We ran GGA-PBE on AlGaInN3 in #156 and found that its computed energy gap is 0.79 eV. When NiIr3Si8 in #166 is calculated with GGA-PBE, the computed energy gap is 0.00 eV. When ordered Ta0.5Nb0.5N in #8 ((010) biaxial strain, ε = -2%) is calculated with r²SCAN, the computed energy gap is 0.00 eV. We ran GW (G₀W₀@LDA) on LiNa2ClBr2 in #156 (under biaxial strain of -3% in the (0001) plane, other dimensions fixed) and found that its computed energy gap is 6.67 eV. We ran HSE on alpha-LiAlO2 in R-3m and found that its computed energy gap is 8.34 eV. We ran HSE on TiSSe in #156 and found that its computed energy gap is 0.00 eV. When ordered SnS1.25Se0.75 in #8 (-2.4% [010] uniaxial strain) is calculated with GGA-PBEsol, the computed energy gap is 0.32 eV. Measurements on unstrained SnS1.25Se0.75 (alloy, P-3m1) find an optical gap of 1.71 eV (300 K, piezoreflectance). When Sc2SnTe4 in #166 (lattice fixed to that of GeSc2Te4) is calculated with HSE, the computed energy gap is 0.60 eV.